Simulation summary

[rSCAN] InPN2 [P3m1]: average DOS within approximately ±0.2 eV of the Fermi level = 0.208 states/eV per atom, average electron speed at the Fermi level = 4.971 10⁵ m/s
[PBEsol] Sc3AlN4 [Cmmm]: B0 = 220 GPa
[SevenNet-l3i5 (machine-learned potential)] YTaO4 [Cmmm]: mean atomic volume = 13.7 Å³/atom; vs measured: YTaO4 (P2/c): volume = 12.22 Å³/atom (diffraction)
[PW91] In2CS [P3m1]: calculated energy band gap = 0.00 eV
[PBEsol] CsCl-type TmCd: magnetization M = 0.64 Bohr magnetons per atom
[PBEsol] Mg3HgZn2O6 [Cm]: mean atomic volume = 12.7 Å³/atom
[PBE+rVV10L] Hf2TaS3Se3 [P3m1], biaxial ε∥ = -1.2%, (0001) plane: calculated energy band gap = 0.00 eV
[HSE06] diamond-cubic Ge [Fd-3m]: calculated lowest direct band-gap energy E_dir = 0.388 eV
[PBEsol] monoclinic H2CdO2, ε_[100] = -1%, uniaxial: average lateral strain = 0.368 %
[PBEsol] HfSiS [P4/nmm]: mean atomic volume = 16.2 Å³/atom; vs measured: volume = 16.52 Å³/atom (diffraction)
[PBEsol] Sn4S3Te [R-3m]: mean atomic volume = 25.4 Å³/atom
[PBE] LiAu7O4 [C2/m]: density ρ = 11.53 g/cm^3, mean NN distance = 2.010 Å, cell length a = 6.580 Å, lattice parameter b = 6.718 Å, length of lattice vector c = 9.452 Å, β angle of the conventional unit cell = 91.75 degrees
[HSE06] KSbO3 [R-3]: calculated lowest direct band-gap energy E_dir = 4.669 eV
[vdW-DF-cx] PbCdO2 [Pmma] (remark: doubtful: it relaxed to a cell whose proportions differ from the given one's by over 8%): lowest Γ-point phonon frequency excluding acoustic modes (imaginary reported as negative) = 63.01 cm^-1
[PBEsol] WMo7Ir5Pt3 [Pm], ε_[001] = -1%, uniaxial: maximum first-shell Mo–neighbour separation r_max = 2.861 Å, average lateral strain = 0.273 %
[r2SCAN] Ba2PbAs2 [Cmc21]: effective mass of electrons = 0.37 mₑ
[PBEsol] Ca3MnO4 [P4/mmm] (remark: not the ground state): E_form = -2.55 eV/atom
[optB88-vdW] ZnGeN2 [P-6m2] (remark: doubtful): average DOS within approximately ±0.2 eV of the Fermi level = 0.392 states/eV per atom
[RPBE] CoCuAl2 [Cmme], biaxial ε∥ = +1.5%, (001) plane: average DOS within approximately ±0.2 eV of the Fermi level = 0.128 states/eV per atom
[PET-OMat-S (machine-learned potential)] MnS [P63/mmc], ε_[0001] = -3.6%, uniaxial: mean atomic volume = 14.6 Å³/atom; vs measured: unstrained MnS (F-43m): volume = 21.95 Å³/atom (diffraction)
[rev-vdW-DF2] Pb2Si3Ge5 [I-4m2]: E_form = 0.20 eV/atom
[PBEsol] KAgO [I4/mmm]: density ρ = 4.172 g/cm^3, mean NN distance = 2.245 Å, cell length a = 9.760 Å, length of lattice vector c = 5.447 Å, average of the 4 shortest interatomic distances from the K site = 2.700 Å; vs measured: a = 9.925, c = 5.458 Å (diffraction); KAgO (tetragonal, I-4): density = 4.01 g/cm³ (directly measured density)
[PET-MAD-S 1.6 (machine-learned potential)] HfZrCN [P4/mmm], at 1.5 gigapascals (remark: without LO-TO splitting): highest phonon wavenumber at q = 0 (without LO–TO splitting) = 503 cm^-1
[GFN1-xTB (tight binding)] In7P6As [R3m], biaxial ε∥ = +1.6%, (0001) plane: mean atomic volume = 27.3 Å³/atom